Simulation summary

Mg24Al15AsN32 (P1) was studied in r²SCANh, where its volume equals 11 Å³/atom.
Within r²SCAN+rVV10, CsCuTeS3 (P2_13, #198) is found to have a volume of 31 Å³/atom.
Within a fit to the RPA's screening (on r²SCAN's bands), LiAgGa2Te4 (I-4) is found to have an inverse range of the screening of 1.14 Å⁻¹.
The (101) facet of ScV2Ga4 (I4/mmm, #139) was studied in RPBE, where its adsorption energy of CO by RPBE equals -1.242 eV.
Within r2SCAN meta-GGA, TiCo6P4 (P-6m2, #187) is found to have a density of 7.16 g/cm³, an energy above competing phases of 32 meV/atom, a cohesive energy of 4.86 eV/atom and a states at Fermi level of 0.32 per eV per atom.
Cu8Ga7RhO16 (C2/m) was studied in r²SCANh, where its computed band gap equals 2.2 eV.
Cr2V4O13 (P2_1/c, #14) was studied in r²SCAN+U, where its largest atomic moment equals 2.35 μB, its magnetisation equals 0.00 T and its lead of parallel spins over the best other order equals -1 meV per magnetic atom.
The (11-3) facet of double perovskite Sr2YSbO6 was studied in r2SCAN meta-GGA, where its surface energy equals 1.4 J/m2.
Within r²SCAN+rVV10, KNa2CuO2 (I4mm) is found to have a depth of the self-trapped hole's level of 1.21 eV and a hole self-trapping energy of 0.482 eV.
When MoTe2 (P63/mmc) is measured, the volume is 24.96 Å³/atom (diffraction). MoTe2 (P-6m2, #187) was studied in rev-vdW-DF2, where its volume equals 26 Å³/atom.
MgZn2Se3 (Cc, #9) was studied in r²SCANh, where its magnetic moment equals 0.0 μB/atom.
Zn2MnO4 (Pbam, #55) was studied in r2SCAN meta-GGA, where its magnetic moment equals 0.0 μB/atom.
Within BEEF-vdW, on RPBE's structures, the (110) facet of ZrTe4 (P4/mcc, #124) (remark: relaxed again to a volume 8% larger than its try's) is found to have an adsorption energy of H by BEEF-vdW of 0.76 eV, an adsorption energy of S by BEEF-vdW of 0.59 eV and an adsorption energy of H less that of S by BEEF-vdW of 0.16 eV.
Within the study of doping limits (r²SCAN, against HSE06's band edges), NaCl-type BaO is found to have a p-type doping limit above the valence-band top of 0.30 eV and a n-type doping limit below the conduction-band bottom of -0.73 eV.
BeGeN2 (Pmc2_1, #26) was studied in r2SCAN meta-GGA, where its formation energy equals -0.8 eV/atom.
Fe4Ta2O9 (P-1, #2) was studied in r2SCAN meta-GGA, where its computed band gap equals 0.4 eV.
Within r2SCAN meta-GGA, X2-Sc2SiO5 (C2/c) is found to have an energy of the cheapest swap of two unlike atoms of 3.10 eV.
The (010) surface of Mn3Pd5 (Cmmm) was studied in r2SCAN meta-GGA, where its surface energy equals 1.7 J/m2.
The (130) facet of Hf6IrN4 (Cmcm, #63) was studied in r2SCAN meta-GGA, where its work function equals 3.5 eV.
The (001) surface of Ca2NbO4 (Pbca) was studied in r²SCAN+rVV10, where its surface energy equals 1.1 J/m2.
Within r²SCANh, Ag16CdBe7Ge8S32 (I-4) is found to have a computed band gap of 2.5 eV.
Within r2SCAN meta-GGA, Zr3Nb2Ge3 (P6_3/mcm, #193) is found to have a density of 7.56 g/cm³, an energy above competing phases of 19 meV/atom, a cohesive energy of 6.00 eV/atom and a states at Fermi level of 0.56 per eV per atom.
Within optB86b-vdW, CsDyS2 (P6_3/mmc, #194) is found to have a volume of 28 Å³/atom.
Na2Y2B2TeO10 (P2_1/c, #14) was studied in r²SCAN+rVV10, where its magnetic moment equals 0.0 μB/atom.